Simulation summary

We ran HSE06+D3 on C3 Se8 in P-1 and found that its calculated bandgap is 1.95 eV. As measured, Bi1 Cu1 O8 W2 (P1) at ambient pressure has a band gap of 1.8 eV (powder, UV-visible absorption). When Bi1 Cu1 O8 W2 in P1 (at 5 GPa) is calculated with sX-LDA, the calculated bandgap is 2.13 eV.